[PET-OMAD-S (machine-learned potential)] PbSnSSe (R3m), at 2 GPa: volume = 25.1 Å³ per atom
[HISS] D022 NbNi₃, ε_[110] = +1%, uniaxial: volume = 11.8 Å³ per atom [lab value: unstrained NbNi3 (I4/mmm): volume 12.14 Å³/atom (diffraction)]
[r²SCAN+D3(BJ)] Heusler NbRu₂Al: volume = 14.4 Å³ per atom [lab value: volume 14.43 Å³/atom (diffraction)]
[Stillinger-Weber (force field)] Hg₆S₂TeSe₃ (P1): volume = 27.9 Å³ per atom
[WC] Rb₂LiBi (Cmcm): volume = 40.4 Å³ per atom
[HISS] TiCuAl₂ (P4/mmm): volume = 14.5 Å³ per atom
[rev-vdW-DF2] FeBe₃ (P4/mmm), ε_[110] = -1.6%, uniaxial (remark: not the ground state): volume = 8.3 Å³ per atom
[PET-OMat-S+D3(BJ) (machine-learned potential)] BeO (P63/m): volume = 8.2 Å³ per atom [lab value: BeO (P63mc): volume 6.90 Å³/atom (diffraction)]
[PET-OMat-S (machine-learned potential)] SrZnInCdGa (C2) (remark: doubtful: it relaxed to a cell whose proportions differ from the given one's by over 8%): volume = 25.0 Å³ per atom
[hybrid DFT (HSE06)] Pt3CuAl2 (P3m1): volume = 14.7 Å³ per atom
[DFT (r2SCAN)] CaS3 (Aea2): volume = 22.4 Å³ per atom
[DFT-PBEsol] ordered ScAl₀.₂₅Ga₀.₇₅ (Cm), under an applied pressure of 10 GPa: volume = 17.3 Å³ per atom
[DFT-PBEsol] SrCaPt3Zn (R3m), at 20 GPa: volume = 16.5 Å³ per atom
[HSE06+D3] rhombohedral Bi₂Te₃: volume = 34.6 Å³ per atom [lab value: volume 33.95 Å³/atom (diffraction)]
[DFT (LDA)] ordered Al₀.₂₅Ga₀.₇₅P₀.₂₅As₀.₂₅Sb₀.₅ (Pm): volume = 24.3 Å³ per atom
[PET-OMat-S (machine-learned potential)] CsHF (C2/m), under an applied pressure of 3 GPa: volume = 19.8 Å³ per atom